Computed values

compound  symmetry  system  method  remark  result  expt.
TiSnO4  Pmma  -  r2SCAN+U  -  shear modulus of elasticity 53.8 GPa; elastic modulus 147 GPa  -
Tb4Ti3O12  P-1  -  DFT (r2SCAN)  -  compression modulus 190 GPa  -
PdRe2O8  Fddd  -  vdW-DF3-opt2  -  volume per atom 15.9 A^3/atom  -
Ga4Hf3Sn2O16  C2/m  -  DFT (r2SCAN)  -  total magnetic moment per atom 0.00 μB per atom  -
platinum monosulfide (PtS)  P42/mmc  -  DFT (r2SCAN)  -  ρ_calc 10.10 g cm⁻³; formation energy ΔE_cp relative to the most competing phases -124 meV/atom; cohesive energy per atom 4.86 eV per atom  density = 10.254 g/cm³ (cooperite, X-ray), cohesive energy = 921 kJ/mol (heats of formation)
ZnCoSe2  P-4m2  temperature: 300  Boltzmann equation in r2SCAN  without scattering by spins  average κ_L (r2SCAN, 300 K) 21.4 W/m-K; 300 K lattice thermal conductivity (LTC) in the lowest-κ direction from r2SCAN Boltzmann transport calculations 20.08 W/m-K; κ_L,max/κ_L,min at room temperature (r2SCAN, BTE) 1.10  -
aluminium sulphide (Al2S3)  Cmc21  -  hybrid DFT (HSE06)  -  computed smallest valence-to-conduction band separation at the same k-point 4.64 eV; ρ_calc 2.22 g cm⁻³; formation energy ΔE_cp relative to the most competing phases 17 meV/atom  Al2S3 (P61): band gap = 4.1 eV; Al2S3 (β, P63mc): density = 2.47 g/cm³
Zr2V3Al (0001)  P63/mmc  -  DFT (r2SCAN)  -  surface formation energy 2.00 J/m^2  -
ZGP (ZnGeP2)  Pna21  (010) slab  DFT (r2SCAN)  -  ionization potential (IP) 5.52 eV  -
FeV2O6  C2/c  temperature: 300  Boltzmann equation in r2SCAN+U  without scattering by spins  average κ_lat (r2SCAN+U, 300 K) 2.47 W/m-K; r2SCAN+U BTE phonon thermal conductivity κ_ph in the direction of poorest heat conduction at room temperature 2.01 W/m-K; κ_L,max/κ_L,min at room temperature from the r²SCAN+U phonon BTE 1.68  -
Th4C3N  R-3m  -  DFT (r2SCAN)  -  ρ_calc 10.69 g cm⁻³; formation energy ΔE_cp relative to the most competing phases 3 meV/atom; cohesive energy per atom 7.18 eV per atom; total density of states (TDOS) at E_F 0.30 per eV per atom  -
scandium sesquisulfide (Sc2S3)  Immm  -  hybrid DFT (HSE06)  -  computed smallest valence-to-conduction band separation at the same k-point 2.70 eV  Sc2S3 (Fddd): band gap = 2.8 eV
Ca2LaBiTe2  P-3m1  -  Meep, on r2SCAN with the gap of HSE06  -  wire grid polarizer contrast ratio at 248 nm 37.9 dB; transmittance of the wire-grid polariser at a wavelength of 248 nm 43 %  -
PbBiAuS3  R3m  -  hybrid DFT (HSE06)  -  computed smallest valence-to-conduction band separation at the same k-point 2.00 eV  -
hexagonal tungsten carbide  P-6m2  -  DFT (r2SCAN)  -  ρ_calc 15.61 g cm⁻³; formation energy ΔE_cp relative to the most competing phases -172 meV/atom; cohesive energy per atom 7.97 eV per atom; total density of states (TDOS) at E_F 0.14 per eV per atom  density = 15.7 g/cm³ (simple hexagonal), cohesive energy = 376 kcal/mol
Sc8O7  Fm-3m  -  DFT (r2SCAN)  -  volume per atom 11.8 A^3/atom  -
hexagonal InGaO3  P63/mmc  temperature: 300, bands: hse06, carriers: electrons, doping: 19  strained cells' levels (r2SCAN, without spin-orbit coupling)  -  electron deformation potential 6.9 eV  -
CoZn2Sn  P42/mnm  -  r2SCAN+rVV10  -  compression modulus 101 GPa  -
rock-salt manganese monosulfide  -  gap: G0W0, wavelength: 193, period: 100, width: 30, height: 150  Meep, on r2SCAN with the gap of VASP's G0W0 from r2SCAN  -  wire grid polarizer contrast ratio at 193 nm 34.6 dB; transmittance of the wire-grid polariser at a wavelength of 193 nm 25 %  -
MgCd2Sb2  P42/nmc  temperature: 300  Boltzmann equation in PET-MAD, on a structure that the potential relaxed and DFT didn't  -  mean relative phonon linewidth at room temperature (BTE, machine-learning potential) 11.54 %  -
CaCuO3  Pnma  -  DFT (r2SCAN)  -  volume per atom 10.5 A^3/atom  -
BiCuO2  Pbca  -  r2SCAN+U  -  volume per atom 18.1 A^3/atom  -
Sr4Ta3VO12  P4/mnc  wavelength: 555, thickness: 200  r2SCAN, from the optical spectrum  -  free-carrier plasma frequency ω_p 2.16 eV  -
zinc germanium arsenide (ZnGeAs2)  I-42d  temperature: 300  Boltzmann equation in PET-MAD, on a structure that the potential relaxed and DFT didn't  -  relative coherence contribution to the lattice thermal conductivity at room temperature (BTE, machine-learned potential) 1.36 %; four-phonon scattering fraction for heat-carrying phonons at room temperature (BTE, MLIP) 8.4 %; Λ_50 at room temperature (phonon BTE, MLIP) 165.6 nm; MLIP lattice thermal conductivity in the a direction at room temperature from the phonon BTE 21.44 W/m-K; MLIP-based phonon thermal conductivity in the b direction at room temperature from Boltzmann transport theory 21.44 W/m-K; lattice thermal conductivity along the c axis at room temperature (BTE, MLIP) 21.47 W/m-K  thermal conductivity = 11 W/(m K) (300 K)